* TiZrSi2 (C2/m): PET-MAD-S 1.6 (machine-learned potential) volume 16.4 Å³/atom
* RuPtAl2 (Pmmm, No. 47): HSE06 volume 13.6 Å³/atom
* RbMgAgTe2 (I-4m2, No. 119), -0.5% uniaxial deformation along [001]: PBEsol volume 30.7 Å³/atom
* ScPtAgIn (F-43m, No. 216): BEEF-vdW volume 19.0 Å³/atom
* chalcopyrite LGSe: rev-vdW-DF2 volume 23.8 Å³/atom; vs observed: LiGaSe2 (Pna21): volume 22.98 Å³/atom (diffraction)
* ScIn2AlN4 (Amm2, No. 38), pressure: 5 GPa: PET-OMat-S (machine-learned potential) volume 13.8 Å³/atom
* zircon-type yttrium arsenate (I41/amd, No. 141): PBEsol volume 13.1 Å³/atom; vs observed: volume 12.40 Å³/atom (diffraction)
* Ge2As2Te5 (P-3m1, No. 164), -0.75% uniaxial deformation along [11-20]: rVV10 volume 29.0 Å³/atom
* Sr2TeBr2 (R-3m), +2.25% uniaxial strain along [0001]: MACE-MPA-0+D3(BJ) (machine-learned potential) volume 37.0 Å³/atom
* PdAu2Zn (I-4m2, No. 119): HSE06 volume 16.0 Å³/atom
* Ti2GaN (R-3m, No. 166), pressure: 10 GPa: HSE06 volume 12.2 Å³/atom
* AlBP2 (P3m1, No. 156): PBEsol volume 15.8 Å³/atom
* HfPt7 (Fm-3m, No. 225): PBEsol volume 15.5 Å³/atom
* Pb2Zn3Se3Te2 (R3m, No. 160): vdW-DF-cx volume 31.3 Å³/atom
* CaC2N2SeS (P-1): PBEsol (remark: doubtful: it relaxed to a cell whose proportions differ from the given one's by over 8%) volume 17.5 Å³/atom
* Ca3W2As6 (I4/mmm): PET-OMat-S (machine-learned potential) volume 24.9 Å³/atom
* Y5Sc3O4 (C2, No. 5): MS-PBEl volume 18.9 Å³/atom
* Cd6S3Se2Te (P-4m2, No. 115): PET-OMat-S (machine-learned potential) volume 29.0 Å³/atom
* Mg4Bi2O (I4/mmm, No. 139): LDA volume 19.5 Å³/atom
* Y6Cd2AlIn3 (I4mm, No. 107): r2SCAN volume 25.9 Å³/atom
* Na2Au2Ba2Te3Se (P1, No. 1): PBEsol volume 33.1 Å³/atom
* SnAuAgIn (P42/mmc): r²SCAN+SOC volume 20.9 Å³/atom
* CdHgZn2TeSe3 (Cm, No. 8): PBEsol volume 26.7 Å³/atom
* CsCdCuSe2 (Cmme, No. 67): PET-OMat-S (machine-learned potential) volume 31.3 Å³/atom
* CuPN2 (I-42d, No. 122), +2.25% uniaxial deformation along [110]: PBEsol volume 9.6 Å³/atom
* CsKTe (P42/mmc): PBEsol+D3(BJ) volume 48.3 Å³/atom
* HfTiN2S (I4mm), +0.5% biaxial strain in the (001) plane: r2SCAN volume 18.4 Å³/atom
* InAl5As3Sb3 (P3m1, No. 156), (11-20) in-plane biaxial strain of -1.5%: LDA volume 25.7 Å³/atom
* Ba4Te3S (Pm-3m, No. 221): rMS-RPBEl volume 42.7 Å³/atom
* SrMgCd2Zn2 (P-3m1, No. 164): r2SCAN volume 23.3 Å³/atom
* LuCuO2 (P63/mmc, No. 194), (10-10) in-plane biaxial strain of -0.5%: PBEsol volume 14.2 Å³/atom
* TaNb2S6 (Cm): HSE06+D3(BJ) volume 18.1 Å³/atom